First-principles data

Calculations on diniobium carbide (space group #164) (+2.25% biaxial strain in the (10-10) plane) with HSE06 yield a calculated band-gap energy of 0.00 eV. Experimentally, unstrained NbC0.5 (alloy, orthorhombic) has a band gap of 0 eV (a metal, no gap). With r2SCAN+D3(BJ), we obtain for C10H8Br2Cl2Sb2Pt (space group P-1) a calculated band-gap energy of 0.44 eV. With LDA, we obtain for Co5Sc (space group #191) a calculated band-gap energy of 0.00 eV. Calculations on Fe3Mn3Pt2 (space group #166) (at 1.5 GPa) with PBEsol (remark: not the ground state) yield a calculated band-gap energy of 0.00 eV. Calculations on Al4GeS10Zr (space group #38) (+1% biaxial strain in the (100) plane, other dimensions held) with HSE06 yield a calculated band-gap energy of 1.44 eV. With WC, we obtain for ordered In0.5Al0.5P0.5Sb0.5 (space group #156) (on the lattice of InGaPSb) (remark: doubtful: the gap is so narrow that the bands may be crossed or inverted) a calculated band-gap energy of 0.04 eV. With HSE06, we obtain for ordered Zr0.5Ti0.5FeIrIn (space group #115) (on the lattice of ZrTiFe2Ir2Al2) (remark: doubtful) a calculated band-gap energy of 1.03 eV. Calculations on lead(II) oxide (space group #36) (on the lattice of SnO) with HSE06 yield a calculated band-gap energy of 2.42 eV. Measurements on PbO (P4/nmm) find a band gap of 1.94 eV (an indirect gap, at 300 K, by optical absorption, on a single crystal). With LDA, we obtain for Al2CrFe5 (space group #139) (+2.4% uniaxial strain along [001]) a calculated band-gap energy of 0.00 eV. Calculations on C2H6Zn (space group #14) with MS0 yield a calculated band-gap energy of 4.81 eV. With HSE12, we obtain for Ge2NbZr (space group #187) (at 5 GPa) a calculated band-gap energy of 0.00 eV. With r2SCAN+rVV10, we obtain for AsBiTl2 (space group #122) (on the lattice of In2AsBi) a calculated band-gap energy of 0.00 eV.